Ag5SbTe4 (space group Cmc21); r²SCAN+rVV10; density 7.25 g/cm³; energy above competing phases 36 meV/atom; cohesive energy 2.92 eV/atom
Rb2Se3 (space group Cmc21); r²SCAN+rVV10; density 4.10 g/cm³; energy above competing phases -39 meV/atom; cohesive energy 2.92 eV/atom
MgV₂O₆ (space group C2/m, No. 12); PBE; net moment 0.0 μB/atom
FeB₂O₃F₂ (space group Cm, No. 8); r²SCAN+U; energy of formation -2.6 eV/atom
CrTiS₂ (space group P6₃/mmc, No. 194); r2SCAN; bulk modulus 104 GPa
BaGaSn (space group P3m1, No. 156); r2SCAN; density 5.64 g/cm³; energy above competing phases 9 meV/atom; cohesive energy 3.38 eV/atom; states at Fermi level 0.43 per eV per atom
Cu3PSeS3 (space group Pc); DD-r²SCANH with spin-orbit coupling; computed band gap 1.8 eV; vs measured: Cu3PSeS3 (Pmn21): band gap 2.06 eV (photoelectrochemical analysis)
FeNi₅ (space group R32, No. 155); r2SCAN; computed band gap 0.0 eV
β-PtI₂ (space group P2₁/c, No. 14); HSE06; computed band gap 2.0 eV
CuNiF4 (space group P21/c); r2SCAN; shear modulus 36 GPa; Young's modulus 98 GPa
Mn₂Sb₃O₁₀ (space group C2/m, No. 12); HSE06; computed band gap 0.8 eV
ScNiIr₂B (space group P4/mbm, No. 127); r2SCAN; shear modulus 99.3 GPa; Young's modulus 261 GPa
OsSi₄As₃P (space group P1, No. 1); r2SCAN; volume 18 Å³/atom
TlSrCl₃ (space group Pnma, No. 62); HSE06; computed band gap 5.2 eV
rock-salt NiO; r²SCAN linear response, Monte Carlo; Néel temperature by linear response 434 K; vs measured: Néel temperature 520 K (bulk)
LiFe₂WO₆ (space group Fdd2, No. 43); r²SCAN+U; density 6.14 g/cm³; energy above competing phases 102 meV/atom